Computed values

Within PBE0, rock-salt SrSe is found to have a calculated lowest direct bandgap of 4.42 eV. In the lab, SrSe (Fm-3m) shows a smallest direct gap of 4.47 eV (NaCl type, single crystal, 2 K, direct gap at X point).

zvyagintsevite (Pd3Pb) was studied in DFT-r2SCAN, where its formation enthalpy equals -0.3 eV atom⁻¹. When it is measured, the formation enthalpy is -118.4 kJ/mol, or -0.3068 eV/atom (high-temperature direct synthesis calorimetry).

chalcopyrite ZnGeAs2 was studied in BLYP, where its formation enthalpy equals -0.2 eV atom⁻¹. As measured, ZnGeAs2 (I-42d) has a formation enthalpy of -73.2 kJ/mol.

ThMn12-type TiBe12 was studied in vdW-DF2, where its isotropic shear modulus equals 133 GPa, its effective isotropic Young modulus Y equals 297 GPa, its ν_iso equals 0.117, its C11 equals 355 GPa, its C12 equals 3.8 GPa and its C13 equals 36.9 GPa. In the lab, it shows a shear modulus of 128 GPa (D2b), a Young's modulus of 294.9 GPa (polycrystal, nanoindentation) and a Poisson's ratio of 0.099 (D2b).

Within revPBE+D3, CePt in #63 is found to have a magnetization M of 0.2 μB/atom.

dolomite CaMg(CO3)2 was studied in DFT-PBEsol, where its isotropic shear modulus equals 45.2 GPa, its effective isotropic Young modulus Y equals 117 GPa, its ν_iso equals 0.295, its C11 equals 202 GPa, its C12 equals 70.1 GPa and its C13 equals 60.4 GPa. Measurements on it find a shear modulus of 45 GPa (dolomite, isotropic polycrystalline average), a Young's modulus of 116.6 GPa (dolomite), a Poisson's ratio of 0.3 (dolomite, isotropic polycrystal average), a C11 of 205 GPa (dolomite, 298 K), a C12 of 71 GPa (ultrasonic) and a C13 of 59 GPa (Brillouin scattering).

Within BEEF-vdW, rutile MnF2 in P42/mnm is found to have a spin magnetic moment of Mn of 4.24 μB. Experimentally, it has an ordered moment of 5 μB (rutile, for Mn).

perovskite KMgF3 in Pm-3m was studied in r²SCAN+D3, where its atomic volume equals 12 Å^3/atom. When it is measured, the volume is 12.67 Å³/atom (diffraction).

Within DFT-PBEsol, scheelite-type PbMoO4 is found to have a formation enthalpy of -1.8 eV atom⁻¹. Measurements on it find a formation enthalpy of -249.9 kcal/mol (298 K).

Within optB88-vdW, chrysoberyl (BeAl2O4) is found to have a bulk modulus B of 221 GPa. Experiment gives it a bulk modulus of 242 GPa.

Within HSEsol, schafarzikite (FeSb2O4) is found to have an a-axis lattice constant of 8.567 Å and a lattice parameter c of 5.848 Å. When it is measured, a = 8.61, c = 5.93 Å (schafarzikite).

Within DFT-HSE06, BaTe4O9 in #15 is found to have an atomic volume of 17 Å^3/atom. As measured, it has a volume of 16.88 Å³/atom (293 K, diffraction).